r²SCAN predicts that a Tl-on-Cd substitution in Cd2Sn2PAs3 (C2) (1 in 8) has a lattice constant a of 13.37 Å, a lattice constant b of 6.136 Å, a lattice constant c of 6.110 Å, a mean distance from the doped site to its 4 nearest neighbours of 2.723 Å and a change in volume per atom of 1.526 %. GGA-PBEsol predicts that RbAuS2 (P4/mbm) has an elastic constant C33 of 112.0 GPa, an elastic constant C44 of 10.01 GPa, a Poisson's ratio (Hill average) of 0.285, a longitudinal speed of sound in a polycrystal of 2.818 km/s, a transverse speed of sound in a polycrystal of 1.544 km/s and an elastic Debye temperature of 173.0 K. r2SCAN+rVV10 predicts that the (010) Ag2MnCr2S6 surface (C2/m) (10.2 Å film) has a largest spin moment on one atom of 3.298 μB. OFR2 gives Hf3Pd4Si4 (Immm) a density of states within about 0.4 eV of the Fermi level of 0.320 states/eV per atom. r²SCAN predicts that a neutral Rh interstitial in Sr2LaRh (Cm) (36-atom cell) has a density of states within about 0.4 eV of the Fermi level of 0.714 states/eV per atom. PET-MAD-S 1.6 (machine-learned potential) predicts that the (010) surface of Sc4SbBi3 (P2/c) (8.3 Å film) has a surface energy of 1.0 J/m2. r2SCAN+D3(BJ)-ATM gives a Cl-on-Se substitution in CdHg2S2Se (C2) (1 in 4) a substitution energy of 0.3 eV. PET-OMat-S+D3(BJ) (machine-learned potential) gives CaCuAuSiSe4 (C2) an elastic Debye temperature of 171.0 K. r2SCAN+D3(BJ) gives the (100) AgCuIn2Se4 surface (I-42m) (14.8 Å film) an ionization energy of 5.7 eV. r²SCAN gives a neutral Te vacancy (next to 4 Zn) in MgZn6Se5Te2 (R3m) (42-atom cell) a mean outward shift of the defect site's first shell of neighbours of -0.394 Å and a largest shift of a host atom of 0.694 Å. rev-vdW-DF2 gives Ge2TeSe (P4/mmm) a bulk modulus of 54 GPa. When Ge2TeSe (alloy, R3m) is measured, the bulk modulus is 43 GPa (synchrotron powder XRD in a diamond anvil cell). HSE12s gives Cu substituting for Ru (site 1 of 4) in Ru7Ir3 (P-6m2) (14.3% Cu) a density of states within about 0.4 eV of the Fermi level of 0.716 states/eV per atom. r2SCAN+rVV10 predicts that a two-dimensional structure of CaTlI3 (P21/m) (3 layers) has a cleavage energy of 0.2 J/m2. r²SCAN gives the (100) InAl4N5 surface (I-4) (14.2 Å film) an electron affinity of 4.7 eV. PET-MAD-S 1.6 (machine-learned potential) gives neutral antisite Rh on the P sublattice (next to 3 Hf and 6 Rh) in HfRhP (P31m) (27-atom cell, from the pure elements) a formation energy of 1.7 eV. HSE predicts that the (100) V2WCr3 surface (Cmmm) (4.1 Å film) (remark: doubtful: it includes the strain energy of another functional's geometry) has a surface energy of 3.5 J/m2. LDA (VWN) predicts that the (100) surface of Zr2ZnIn (I4/mmm) (10.8 Å film) (remark: doubtful: it includes the strain energy of another functional's geometry) has a surface energy of 1.7 J/m2. r2SCAN+SOC gives a Bi-on-Sb substitution (4-fold site) in BaPd2Sb2 (P4/nmm) (1 in 12) a density of states within about 0.4 eV of the Fermi level of 0.499 states/eV per atom. LDA (VWN) predicts that Mo3VS6Se2 (P3m1) has a density of states within about 0.4 eV of the Fermi level of 0.228 states/eV per atom, a spin polarisation near the Fermi level of -8.29 % and a largest spin moment on one atom of 0.488 μB. r2SCAN+rVV10 gives an Au-on-Ir substitution in HfIrAl2 (Cmcm) (1 in 8) a density of states within about 0.4 eV of the Fermi level of 0.353 states/eV per atom. GGA-PBEsol predicts that CsRbC2O2 (Cmcm) has a formation energy of -0.9 eV/atom. MS0 predicts that the (001) Tl2WCl4Br2 surface (C2/m) (11.4 Å film) (remark: doubtful: it includes the strain energy of another functional's geometry) has a surface energy of 0.1 J/m2. r²SCAN gives the (001) B20 nickel monosilicide surface (4.5 Å film) a work function of 4.8 eV. Measurements on NiSi (Pnma) find a work function of 4.82 eV. HSE gives CsClF2 (Pnnm) a volume of 28 Å³/atom.